HISS run on Fe2Co3Si3 (space group Amm2) finished: N(E) within ~0.4 eV of EF = 0.241 states/eV per atom, electron spin polarization in an energy window around EF = -14.94 %, largest single-site spin moment (m_max) = 2.927 μB
DFT (LDA) run on WSTe, neutral Te vacancy in a sheet, simulation box of 48 atoms (remark: doubtful) finished: E_vac − E_CBM = 5.18 eV
hybrid DFT (HSE06) run on B2 RuAl, Mo on the Al site, on 1 of 16 sublattice sites finished: N(E) within ~0.4 eV of EF = 0.523 states/eV per atom
DFT (LDA) run on ZrIr (space group Cmcm), (001) slab, 4.3 Å slab (remark: doubtful: it includes the strain energy of another functional's geometry) finished: specific surface energy = 2.36 J m⁻²
r2SCAN+SOC run on V3Mo2Ru (space group P4/mmm) finished: calculated energy band gap = 0.00 eV
DFT (r2SCAN) run on BaIrPtGa2 (space group P4/nmm), (100) slab, 4.4 Å slab finished: N(E) within ~0.2 eV of EF = 0.619 states/eV per atom
hybrid DFT (HSE06) run on Y4ZnSe3 (space group I4/mmm), neutral Zn vacancy, 32-atom cell finished: N(E) within ~0.4 eV of EF = 0.358 states/eV per atom
DFT-PBEsol run on TaNbCrRu (space group P4mm) finished: formation energy = -0.22 eV atom⁻¹
hybrid DFT (HSE06) run on Cr6AlP (space group Pm-3), neutral Al vacancy, simulation box of 32 atoms finished: N(E) within ~0.4 eV of EF = 0.507 states/eV per atom
DFT-PBEsol run on ZrRh3Zn2 (space group P-3m1) finished: N(E) within ~0.4 eV of EF = 0.371 states/eV per atom, GH = 70.14 GPa, polycrystalline Young's modulus (Hill) = 187.9 GPa, C11 = 300.7 GPa, C12 = 149.5 GPa, C13 = 131.8 GPa
DFT (LDA) run on Ca2GeO4 (space group Fddd) finished: volume per atom = 13.4 Å³/atom; vs measured: Ca2GeO4 (Pnma): volume 14.46 Å³/atom (295 K, diffraction)
r2SCAN+rVV10 run on CrZnSF5 (space group P1), Ga on the Zn site (4-fold site), on 1 of 4 sublattice sites (remark: doubtful: the cell isn't fully relaxed) finished: total spin magnetic moment of the cell = 11 μB, largest single-site spin moment (m_max) = 2.540 μB
PBEsol+D3 run on Al2B2P3As (space group P3m1), (11-20) slab, 7.0 Å slab finished: ionisation energy = 5.22 eV
r2SCAN+rVV10 run on WMo3Se3Te5 (space group P1), neutral Te vacancy (site 5 of 5), simulation box of 24 atoms finished: mean outward relaxation of the nearest neighbours around the defect = -0.067 Å, displacement d_max of the most displaced host atom = 0.113 Å
DFT (r2SCAN) run on HfGeO4 (space group Cmmm), neutral Ge vacancy, simulation box of 24 atoms finished: mean outward relaxation of the nearest neighbours around the defect = 0.287 Å, displacement d_max of the most displaced host atom = 0.651 Å
r2SCAN+D3(BJ) run on Nb2W2S7Te (space group P3m1), Sb on the Nb site (3-fold site), 16.7% Sb doping finished: N(E) within ~0.4 eV of EF = 0.324 states/eV per atom
DFT (LDA) run on Ta3W2Mo3 (space group Immm), (010) surface, 6.7 Å film finished: work function Φ = 4.66 eV
WC run on LiAgSO4 (space group I-4) (remark: doubtful) finished: hole conductivity effective mass (directional harmonic mean) = 7.168 m₀
r2SCAN+rVV10 run on PdNb2S6 (space group C2/m), neutral antisite Pd on the S sublattice (site 2 of 3), pure-element reservoirs, 27-atom supercell finished: formation energy = 1.86 eV
DFT (r2SCAN) run on Sr4GeSeI2 (space group P2/m), neutral Ge vacancy, pure-element reservoirs, 32-atom supercell finished: formation energy = 3.04 eV
DFT (r2SCAN) run on Hf3Co3Ga (space group Cmcm), neutral antisite Hf on the Ga sublattice, pure-element reservoirs, 42-atom supercell finished: formation energy = 1.30 eV
DFT (r2SCAN) run on AuAgGe4P4 (space group P2/c) finished: a-axis lattice constant = 6.380 Å, cell parameter along the b axis = 3.994 Å, c-axis lattice parameter = 16.46 Å, ρ = 6.127 g/cc, average nearest-neighbor distance = 2.371 Å, interaxial angle β in the conventional cell = 111.6 degrees
DFT (r2SCAN) run on Sr4PSbI2 (space group P2/m), Ge on the Sb site, on 1 of 4 sublattice sites finished: total spin magnetic moment of the cell = 1 μB, largest single-site spin moment (m_max) = 0.464 μB
vdW-DF-cx run on Y3CoTe (space group P21/m), (010) surface, 9.7 Å film finished: N(E) within ~0.2 eV of EF = 0.891 states/eV per atom
SOGGA run on Na2CN2 (space group C2/m), (100) slab, 7.1 Å slab (remark: doubtful: it includes the strain energy of another functional's geometry) finished: specific surface energy = 0.61 J m⁻²
DFT (r2SCAN) run on Ca2SnS4 (space group Pbam), neutral Ca vacancy, simulation box of 28 atoms finished: total spin magnetic moment of the cell = 2 μB, largest single-site spin moment (m_max) = 0.238 μB
DFT-PBEsol run on Sr2ScTiO6 (space group Fm-3m) finished: bulk modulus B = 156 GPa
DFT-PBEsol run on Ga5PSb4 (space group Imm2) finished: lowest Γ-point phonon frequency excluding acoustic modes (imaginary reported as negative) = 46.30 1/cm
DFT-PBEsol run on Cd4HgSeTe4 (space group Imm2), (100) slab, 6.8 Å slab finished: specific surface energy = 0.27 J m⁻²
DFT (r2SCAN) run on Na2LiRhH6 (space group Fm-3m), neutral Na vacancy, 40-atom cell finished: mean outward relaxation of the nearest neighbours around the defect = 0.158 Å, displacement d_max of the most displaced host atom = 0.242 Å
PET-OMat-S (machine-learned potential) run on Co8LiZn3Ge4 (space group I4/mmm) finished: bulk modulus B = 149 GPa
rMS-RPBEl run on NiSbO4 (space group I41md) (remark: doubtful: it includes the strain energy of another functional's geometry) finished: formation energy = -0.99 eV atom⁻¹